Computed values

We ran PBEsol on FeCo3Ni2 (P3m1) (on the lattice of FeCo3Pd2) and found that its density of states N(E) averaged over approximately E$_F$ ± 0.4 eV is 1.233 states/eV per atom, its spin polarization near the Fermi level is -69.46 % and its largest on-site spin moment is 2.707 μB. When wurtzite MgTe (P63mc) is calculated with PET-MAD-S 1.6 (machine-learned potential), the mean atomic volume is 34 Å3/atom. Experimentally, MgTe (P63mc) has a volume of 32.42 Å³/atom (diffraction). When F14 Hf2 Li2 Mn1 (C2/m) is calculated with PBE+U, the E$_{form}$ is -3.5 eV atom⁻¹. When InGaS2 (R3m) (on the lattice of InGaSe2) is calculated with PET-OMAD-S+D3(BJ) (machine-learned potential), the lowest q = 0 optical phonon frequency ν$_{opt}$ (minus sign if imaginary) is 53.64 cm^-1. When Ca1 Cd1 O2 (P4/mmm) is calculated with LDA (remark: doubtful: the k-mesh, or the interpolation on it, may be too coarse), the density of states N(E) averaged over approximately E$_F$ ± 0.2 eV is 0.095 states/eV per atom. When Ba1 O4 Sr1 (I422) is calculated with GW (G₀W₀@PBE), the theoretical E$_g$^dir is 4.305 eV. We ran PET-OMAD-S (machine-learned potential) on GaAl2 (P-3m1) and found that its E$_{form}$ is 0.0 eV atom⁻¹. We ran rVV10 on BiI3-type FeCl$_3$ (remark: not the ground state) and found that its net magnetization is 1.2 μ_B/atom. When Mn1 Nb1 Ni5 Ta1 (P2$_1$/m) is calculated with PBE, the mean atomic volume is 13 Å3/atom. When Bi3 S3 Sb1 Te3 (R3m) ([1-100] axis strained uniaxially by +2%) is calculated with PBE+D3(BJ), the mean ε$_{trans}$ is -0.665 %. We ran PBEsol on cubic perovskite CaRuO$_3$ (in the SrRuO$_3$ lattice) (remark: doubtful) and found that its net magnetization is 0.4 μ_B/atom. When N2 Nb1 Zr1 (P4/mmm) is calculated with rev-vdW-DF2, the theoretical VBM–CBM gap is 0.0 eV. We ran LDA on Au3 Co3 Sn2 (R3m) (at a pressure of 6 GPa) and found that its mean atomic volume is 16 Å3/atom. When Ag1 Ti2 (I4/mmm) (ε$_{biax}$ = -1% in the (001) plane) is calculated with rev-vdW-DF2, the mean atomic volume is 17 Å3/atom. When Mn1 Te2 Zn1 (R-3m) is calculated with r2SCAN, the net magnetization is 1.1 μ_B/atom. We ran r2SCAN on Fe1 S3 Y1 (Pm-3m) and found that its density of states N(E) averaged over approximately E$_F$ ± 0.2 eV is 0.596 states/eV per atom, its spin polarization near the Fermi level is -66.26 % and its largest on-site spin moment is 2.735 μB. When Cd1 Te2 Zn1 (R3m) is calculated with PBEsol, the second-order elastic constant C$_{33}$ is 81.13 GPa, the second-order elastic constant C$_{44}$ is 15.76 GPa, the Poisson's ratio (Hill) is 0.325, the polycrystalline longitudinal sound velocity is 3.441 km/s, the transverse sound velocity v$_t$ of the polycrystalline aggregate is 1.753 km/s and the Debye temperature (elastic) is 186.2 K. We ran HSE06@PBE on B1 In1 N2 (P3m1) (at a pressure of 4 GPa) and found that its theoretical E$_g$^dir is 1.892 eV. We ran GFN1-xTB (tight binding) on Al7 As8 Ga1 (P-4m2) (ε$_{biax}$ = +2% in the (001) plane) and found that its mean atomic volume is 22 Å3/atom. We ran PBE+U on Rb2Fe2Zn4O7 (P42/mnm) and found that its cell parameter a is 11.08 Å and its c is 3.462 Å. When Au1 F6 Ga1 Rb2 (Fm-3m) is calculated with PBEsol, the mean atomic volume is 17 Å3/atom. We ran PBEsol on L10 TiGa (P4/mmm) ([001] axis strained uniaxially by -2.4%) and found that its lowest q = 0 optical phonon frequency ν$_{opt}$ (minus sign if imaginary) is 208.0 cm^-1. We ran r²SCAN+rVV10 on SrCaTi2O6 (P4mm) and found that its theoretical E$_g$^dir is 2.657 eV. When O3 Sc1 Y1 (R-3c) is calculated with LDA, the E$_{form}$ is -3.6 eV atom⁻¹. When CuAu-I-type MnPt (ε$_{biax}$ = +1% in the (001) plane) is calculated with PBE (remark: doubtful: the run may have ended in a false, metastable or unconverged electronic or spin state), the density of states N(E) averaged over approximately E$_F$ ± 0.4 eV is 0.444 states/eV per atom, the largest on-site spin moment is 4.087 μB, the elastic strain energy is 1.567 meV atom⁻¹ and the mean biaxial stress (tension positive) is 1.672 GPa. When unstrained MnPt (P4/mmm) is measured, the ordered moment is 4.3 μB (powder, for Mn, 295 K, neutron diffraction). When In2 S1 Te1 (Fmmm) is calculated with r2SCAN, the longest S bond length in the first coordination shell is 2.505 Å. When C2 Hf1 Ti1 (C2/m) is calculated with PBEsol, the density of states N(E) averaged over approximately E$_F$ ± 0.2 eV is 0.149 states/eV per atom. When Hf1 O6 Pb2 Ti1 (P4mm) (ε$_{biax}$ = +0.75% in the (100) plane) is calculated with r2SCAN (remark: doubtful), the m$_e$* is 0.68 m0. We ran r²SCAN+rVV10 on h-ScN (P63/mmc) and found that its mean atomic volume is 13 Å3/atom. Experimentally, ScN (Fm-3m) has a volume of 11.46 Å³/atom (diffraction). We ran rigid-ion Morse (force field) on Ca1 Fe4 O8 Zn1 (R3m) ([1-100] axis strained uniaxially by -1.5%) and found that its mean atomic volume is 11 Å3/atom. We ran PET-OMat-S (machine-learned potential) on Fe (I4/mmm) (-2.4% biaxial strain in the (110) plane) (remark: doubtful) and found that its elastic strain energy is 9.271 meV atom⁻¹ and its mean biaxial stress (tension positive) is -7.416 GPa. We ran WC on Cu1 La1 O4 Sr1 (Cmmm) (remark: doubtful: it includes the strain energy of another functional's geometry) and found that its E$_{form}$ is -2.3 eV atom⁻¹.